At the BEEF-vdW level, Cl$_4$CsKPd in Pmmm, no. 47 (remark: without LO-TO splitting) shows a highest-frequency Γ mode without LO–TO splitting of 291 cm⁻¹.

At the SevenNet-0 (machine-learned potential) level, V2Ni2PtPd in Pmm2 shows a G$_{Hill}$ of 44.22 GPa, a Hill Young's modulus E$_H$ of 122.6 GPa, a maximum phonon frequency at Γ (simulation cell) of 233.6 cm⁻¹, a ΔE$_{mix}$ vs. Pmm2 V$_2$Pt$_3$Pd and Pmm2 V$_2$Ni$_3$Pd of -23.12 meV atom⁻¹, an isotropic Poisson ratio (VRH) of 0.386 and a longitudinal sound speed in the polycrystalline material of 4.615 km/s.

According to PET-OMat-S (machine-learned potential), Ca$_2$HfSb$_4$Zr in P2/m, no. 10 has a min. optical phonon freq. at Γ (imag. as negative) of 46.64 cm⁻¹.

At the r²SCAN+D3(BJ) level, CsKScInCl6 in R3 (remark: doubtful: it includes the strain energy of another functional's geometry) shows a ΔH$_f$ of -2.2 eV per atom.

According to r²SCAN, Cu$_4$ScTiZr$_6$ in I4mm, no. 107 has a ΔH$_f$ of -0.1 eV per atom.

At the r²SCAN level, rock-salt OZn in Fm-3m, no. 225 shows a V/N of 10 Å³/atom. Measurements on OZn (P63mc) find a volume of 11.90 Å³/atom (293 K, diffraction).

At the GGA-PBEsol level, NiSiV in C2/m, no. 12 shows a min. optical phonon freq. at Γ (imag. as negative) of 152.2 cm⁻¹, an electron-phonon coupling strength λ of 0.359 and an electron mean free path λ (300 K) of 3.755 nm.

At the r²SCAN level, Re2SSe3 in P-3m1, No. 164 shows an electronic density of states near the Fermi level (within about 0.4 eV) of 0.628 states/eV per atom.

According to PET-OMat-S (machine-learned potential), CaNi3Zn2 in P6/mmm has a G$_{Hill}$ of 53.41 GPa, a Hill Young's modulus E$_H$ of 136.7 GPa, a C11 of 158.4 GPa, a C12 of 58.79 GPa, a C13 of 76.03 GPa and a C33 of 206.4 GPa.

According to mBEEF, Ge$_2$La$_2$Sc in Immm, no. 71 has a ΔH$_f$ of -0.8 eV per atom.

At the GGA-PBEsol level, CrPbS2 in R-3m shows a ΔH$_f$ of -0.6 eV per atom.

At the r²SCAN level, LaSn in Cmcm shows a ΔH$_f$ of -0.9 eV per atom.

At the MACE-MPA-0 (machine-learned potential) level, B$_6$HfSc$_2$ in P6/mmm, no. 191 shows a ΔH$_f$ of -0.9 eV per atom.

According to HSE, GeNiZn in Pmmm, no. 47 (remark: without LO-TO splitting) has a highest-frequency Γ mode without LO–TO splitting of 281 cm⁻¹.

According to rev-vdW-DF2, Bi$_2$MgO$_6$ in P-31m, no. 162 (remark: without LO-TO splitting) has a highest-frequency Γ mode without LO–TO splitting of 545 cm⁻¹.

According to GGA-PBEsol, As$_4$MgSn$_2$Zn in I-4, no. 82 ((100) biaxial strain, ε = +1%) has a V/N of 26 Å³/atom.